Calculated properties

crystal & symmetry & case & experiment & theory & remark & result \\
\hline
LiInBiCl & P-6m2 & - & - & DFT (PBE) & - & calculated E_gap 0.00 eV \\
CuCl & Fm-3m & - & - & revPBE & - & elastic stiffness c11 43.30 GPa; elastic stiffness c12 50.48 GPa; elastic stiffness c44 10.05 GPa \\
α-PbO & - & +0.75% biaxial strain in the (001) plane & unstrained PbO (P4/nmm): smallest direct gap = 2.84 eV (300 K, optical absorption) & PBE0@PBE & - & calculated minimum direct band gap 3.977 eV \\
NaScZr2O6 & I-42m, #121 & - & - & BLYP & doubtful & electron effective mass m* 2.29 m₀ \\